Computed values

According to r2SCAN+rVV10, a (111) slab of antifluorite rubidium monoxide (Fm-3m) has an ionization potential (IP) of 1.77 eV.

At the r2SCAN+rVV10 level, a (0001) slab of trigonal yttrium oxyfluoride shows an ionization potential (IP) of 6.74 eV.

According to r2SCAN+rVV10, a (011) slab of RaSeS (Fmmm) has an ionization potential (IP) of 3.98 eV.

At the r2SCAN+rVV10 level, a (100) slab of barium gold phosphide (BaAuP) (Cmcm) shows an ionization potential (IP) of 3.71 eV.

At the r2SCAN+rVV10 level, a (001) slab of Na3TaBr2F6 (P-1) shows an ionization potential (IP) of 6.98 eV.

At the r2SCAN+D4 level, a (0001) slab of Y2Ge3Cl12 (P-3) shows an ionization potential (IP) of 5.63 eV.

According to r2SCAN+D4, a (0001) slab of 2H-molybdenum disulphide (P6_3/mmc) has an ionization potential (IP) of 5.70 eV. Experimentally, MoS2 (2H monolayer, P63/mmc) has an ionisation energy of 6.02 eV (monolayer, UPS).

According to r²SCAN, a (100) slab of IrPS (P2_13) has an ionization potential (IP) of 5.24 eV.

At the r²SCAN level, a (10-12) slab of barium silver antimonide (BaAgSb) (P6_3/mmc) shows an ionization potential (IP) of 3.35 eV.

According to r2SCAN+rVV10, a (0001) slab of Cd2SbCl7 (R-3m) has an ionization potential (IP) of 8.09 eV.

At the r2SCAN+rVV10 level, a (0001) slab of CdI2-type magnesium iodide shows an ionization potential (IP) of 6.72 eV.

At the r2SCAN+rVV10 level, a (100) slab of Ba3GeO (Pnma) shows an ionization potential (IP) of 1.80 eV.

According to r2SCAN+rVV10, a (11-1) slab of cobalt iridium chloride (CoIrCl6) (C2/c) (no spin) has an ionization potential (IP) of 7.02 eV.

At the r2SCAN+rVV10 level, a (010) slab of indium(I) bromide (Cmcm) shows an ionization potential (IP) of 4.41 eV.

According to r2SCAN+rVV10, a (10-14) slab of Sr2CuO2Br (R-3m) has an ionization potential (IP) of 3.85 eV.

At the r2SCAN+rVV10 level, a (110) slab of β-lead dioxide (P4_2/mnm) shows an ionization potential (IP) of 7.81 eV.